According to DFT-LDA, demicheleite-(Br) (bismuth sulfide bromide) (+2.25% uniaxial strain along [010], other dimensions held) has a mean electron mass of 0.37 electron masses. At the r2SCAN meta-GGA level, thorium ruthenium silicide (ThRu3Si2) (space group P6/mmm) (+2% biaxial strain in the (11-20) plane) shows a strain normal to the (11-20) plane of -1.582 %. At the DFT (PBE) level, Al3GaNSb3 (space group Cm) shows a density of states within about 0.2 eV of the Fermi level of 0.154 states/eV per atom. At the PBE+U level, AsMn3Na2O8 (space group R-3m) shows an energy of formation of -1.93 eV per atom. According to r2SCAN meta-GGA, Ge2Pd3PtSi2 (space group Pm) (+1% uniaxial strain along [100]) has a density of states within about 0.2 eV of the Fermi level of 0.243 states/eV per atom. According to DFT (PBE), strontium lead lanthanum oxide (SrPbLa4O8) (space group Amm2) has a volume of 18.0 Å³ per atom. At the DFT (PBE) level, Sr2ZrTiO6 (space group P4/mmm) (at 15 GPa) (remark: without LO-TO splitting) shows a top optical phonon of 886 cm⁻¹. At the DFT-LDA level, Ca2ZrGeO6 (space group Amm2) shows a computed band gap of 2.72 eV. At the DFT (PBE) level, intermetallic CoAg (space group P6_3/mmc) (spins ferromagnetic) shows a density of states within about 0.4 eV of the Fermi level of 1.134 states/eV per atom, a spin polarisation near the Fermi level of -74.09 % and a largest spin moment on one atom of 1.883 μB. At the PBE+D3(BJ) level, ordered MoS0.25Se1.75 (space group P3m1) (-0.5% biaxial strain in the (0001) plane) shows a strain normal to the (0001) plane of 0.204 %. At the DFT-LDA level, tantalum tungsten silicide (TaW3Si8) (space group C2/m) (+1% uniaxial strain along [100]) shows a density of states within about 0.4 eV of the Fermi level of 0.214 states/eV per atom. According to PET-OMat-S (machine-learned potential), Al3PAsSb (space group P3m1) has a shear modulus (Hill average) of 35.82 GPa, a Young's modulus (Hill average) of 90.29 GPa, an elastic constant C11 of 114.0 GPa, an elastic constant C12 of 37.39 GPa, an elastic constant C13 of 32.71 GPa and an elastic constant C33 of 132.3 GPa. At the rev-vdW-DF2 level, ordered SnTe1.5S0.5 (space group Cm) (+3% biaxial strain in the (010) plane) shows a density of states within about 0.4 eV of the Fermi level of 0.525 states/eV per atom and a mean in-plane stress, positive in tension of 0.933 GPa. At the r2SCAN meta-GGA level, niobium(V) oxide (space group Pbam) (+1% uniaxial strain along [010], other dimensions held) (remark: without LO-TO splitting) shows a top optical phonon of 981 cm⁻¹. Experiment gives unstrained Nb2O5 (H, P2/m) a highest zone-centre phonon of 995 cm⁻¹ (298 K). According to HSE06@PBE, CsH2O4Sb (space group P2_1) (on the lattice of CsH2PO4) has a computed smallest direct gap of 4.639 eV. According to DFT (PBEsol), InVO3 (space group R3c) (-2.4% uniaxial strain along [0001]) has a lattice constant a of 5.326 Å, a lattice constant c of 13.31 Å, a density of 6.511 g/cm³, a mean distance to the nearest neighbour of 2.000 Å, a shortest distance from O to its first shell of neighbours of 1.972 Å and a longest distance from O to its first shell of neighbours of 2.341 Å. According to PW91, ordered MgS0.5Se0.5 (space group P-4m2) (+1% uniaxial strain along [110]) has a computed smallest direct gap of 2.829 eV. At the r2SCAN meta-GGA level, tungsten niobium oxide (WNbO4) (space group Cmmm) (at 10 GPa) shows a volume of 11.1 Å³ per atom. According to DFT (PBE), ordered In0.5Ga0.5P0.5Sb0.5 (space group Pmm2) (-2.4% biaxial strain in the (100) plane) has a longest distance from Sb to its first shell of neighbours of 2.778 Å and a strain normal to the (100) plane of 1.643 %. According to PBE+U, lead iron zirconium oxide (PbFe2ZrO6) (space group R3) has a largest spin moment on one atom of 4.143 μB. At the PET-OMat-S (machine-learned potential) level, Nb8Ni2GaSi (space group P422) shows a lowest optical phonon at the zone centre (negative if imaginary) of 105.0 cm⁻¹. According to PET-OMat-S (machine-learned potential), CuPt-ordered In0.5Ga0.5As (space group R3m) (+3.6% biaxial strain in the (0001) plane) (remark: without LO-TO splitting) has a top optical phonon of 226 cm⁻¹. At the DFT (PBE) level, CaGeS2 (space group R-3m) shows a hole mass (harmonic mean over directions) of 0.430 m_e. According to MACE-MPA-0 (machine-learned potential), HfTaVSi6 (space group P2) has a volume of 14.5 Å³ per atom. At the PBE+D3(BJ) level, ordered Ga0.5Al0.5BN2 (space group P3m1) shows a lattice constant a of 2.612 Å, a lattice constant c of 13.75 Å, a density of 3.566 g/cm³, a mean distance to the nearest neighbour of 1.749 Å, a shortest distance from N to its first shell of neighbours of 1.508 Å and a longest distance from N to its first shell of neighbours of 2.104 Å. At the HSEsol level, ordered Mg0.5Zn0.5O (space group Pmc2_1) shows a computed band gap of 3.73 eV. Measurements on Mg0.5Zn0.5O (alloy) find a band gap of 4.5 eV (film, metastable solid solution). According to r2SCAN meta-GGA, iron monoboride (space group Pnma) has a density of states within about 0.2 eV of the Fermi level of 0.604 states/eV per atom, a spin polarisation near the Fermi level of -32.26 % and a largest spin moment on one atom of 1.891 μB. Experiment gives it an ordered moment of 1.1 μB (for Fe, 4 K, magnetisation). According to PET-OMat-S (machine-learned potential), Nb2TiTaO8 (space group Cm) has a lowest optical phonon at the zone centre (negative if imaginary) of 102.2 cm⁻¹. At the r2SCAN meta-GGA level, lanthanum iron aluminum oxide (LaFeAl2O6) (space group R32) (on the lattice of LaLuAl2O6) shows a computed band gap of 0.88 eV. At the optB88-vdW level, ordered CdBiS2I0.5Br0.5 (space group Cm) (+1.2% biaxial strain in the (001) plane) shows a mean electron mass of 0.33 electron masses. At the DFT (PBEsol) level, CdGeH2O4 (space group Pm) (+0.5% biaxial strain in the (001) plane) shows a volume of 9.0 Å³ per atom. According to DFT (PBE), Al7As5P2 (space group R3m) (+1% biaxial strain in the (0001) plane, other dimensions held) has a hole mass (harmonic mean over directions) of 0.260 m_e.